Calculated properties

Calculations on the (110) surface of HfTiO4 (I41md) (7.1 Å film) with DFT (PBEsol) yield an ionisation energy of 7.6 eV.

With DFT (r2SCAN), we obtain for the orthorhombic In3PAs2(010) surface (Imm2, #44) (19.0 Å thick film) an ionisation energy of 5.1 eV.

Calculations on the zinc-blende SiSn(110) surface (4.3 Å thick hydrogen-passivated film) with DFT (LDA) yield an ionisation energy of 5.0 eV.

Calculations on the rhombohedral Mg2SSe(11-20) surface (R3m, #160) (14.2 Å thick film) with DFT (PBE) yield an ionisation energy of 6.4 eV.

Calculations on the zinc-blende ZnS(110) surface (9.5 Å thick film) with RPBE yield an ionisation energy of 5.9 eV. In the lab, it shows an ionisation energy of 7.5 eV ((110) face, photoemission).

With DFT (PBE), we obtain for the cubic Cs2CaZnBr6(110) surface (Fm-3m, #225) (15.7 Å thick film) an ionisation energy of 6.4 eV.

With DFT (LDA), we obtain for an ultrathin sheet of rhombohedral Bi2Se3 (number of layers: 3) an ionisation energy of 5.8 eV.

Calculations on an ultrathin sheet of monoclinic ZrPtS2Se2 (Pm, #6) (1-layer-thick film) with rev-vdW-DF2 (remark: doubtful) yield an ionisation energy of 5.6 eV.

Calculations on the scheelite-type PbWO4(001) surface (I4_1/a, #88) (11.9 Å thick film) with DFT (PBEsol) yield an ionisation energy of 7.1 eV.

With hybrid DFT (HSE06), we obtain for the trigonal Al3AsSb2(11-20) surface (P3m1, #156) (4.2 Å thick film) an ionisation energy of 5.7 eV.

With DFT (r2SCAN), we obtain for the tetragonal Sc4AlN5(110) surface (I4/mmm, #139) (8.8 Å thick film) an ionisation energy of 3.7 eV.

Calculations on the rhombohedral Mg2PBr(11-20) surface (R3m, #160) (4.2 Å thick film) with PBE0@PBE yield an ionisation energy of 6.2 eV.

With DFT (PBEsol), we obtain for the tetragonal PbSn4Te5(110) surface (I4/mmm, #139) (12.9 Å thick film) an ionisation energy of 4.3 eV.

With PBE+D3, we obtain for the (10-11) surface of Al2S3 (R-3c) (7.5 Å film) an ionisation energy of 6.8 eV.

Calculations on an ultrathin sheet of BC15 (dopants close together) with DFT (PBE) yield an ionisation energy of 5.2 eV.

With DFT (PBEsol), we obtain for the rhombohedral Ga4AlP5(11-20) surface (R3m, #160) (3.8 Å thick film) an ionisation energy of 5.7 eV.

Calculations on an ultrathin sheet of AlIn2Se2S with HSE06@PBE (remark: doubtful) yield an ionisation energy of 6.4 eV.

Calculations on the (100) surface of beta-GaAlO3 (C2/m) (11.9 Å film) with HSE06@PBE yield an ionisation energy of 8.5 eV.

Calculations on the tetragonal Li2MgZrO4(100) surface (I-4m2, #119) (4.2 Å thick film) with DFT (r2SCAN) yield an ionisation energy of 5.5 eV.

Calculations on the trigonal Sn3CGe2(11-20) surface (P3m1, #156) (4.1 Å thick film) with PBE+rVV10L yield an ionisation energy of 4.5 eV.

With DFT (PBE), we obtain for the (001) facet of stishovite (SiO2) (8.1 Å thick film) an ionisation energy of 6.8 eV. Experimentally, SiO2 (amorphous) has an ionisation energy of 9.4 eV.

With PBE+D3(BJ), we obtain for the orthorhombic Hg2SeTe(110) surface (Pmc2_1, #26) (7.8 Å thick film) an ionisation energy of 5.1 eV.

Calculations on the (001) facet of clausthalite (PbSe) (18.6 Å thick film) with DFT (PBE) yield an ionisation energy of 4.5 eV.

Calculations on an ultrathin sheet of HfSnS4 with SCAN yield an ionisation energy of 6.9 eV.

Calculations on the (010) surface of Nb2O5 (Pmmn) (12.9 Å film) with r²SCAN+rVV10 yield an ionisation energy of 6.1 eV. Measurements on Nb2O5 (phase not stated) find an ionisation energy of 7.79 eV.

With DFT (r2SCAN), we obtain for the monoclinic ZnSnO3(100) surface (C2/m, #12) (12.6 Å thick film) an ionisation energy of 6.4 eV.

Calculations on Li substituting for Ge in a sheet of GeTiO3 (1 in 6) with SCAN (remark: doubtful) yield an ionisation energy of 5.8 eV.

With vdW-DF-cx, we obtain for the orthorhombic Ga3AsP2(100) surface (Cmc2_1, #36) (17.5 Å thick film) an ionisation energy of 5.0 eV.

Calculations on the rhombohedral Al2AsSb(11-20) surface (R3m, #160) (10.5 Å thick film) with DFT (r2SCAN) yield an ionisation energy of 5.2 eV.

With DFT (PBEsol), we obtain for the (11-20) surface of CdGeP2 (R3m) (4.0 Å film) an ionisation energy of 5.6 eV.

With PW91, we obtain for the M'-YTaO4(010) surface (5.4 Å thick film) an ionisation energy of 7.5 eV.

With MS2, we obtain for a sheet of Cd2I3Cl (R-3m) (3 layers) an ionisation energy of 6.5 eV.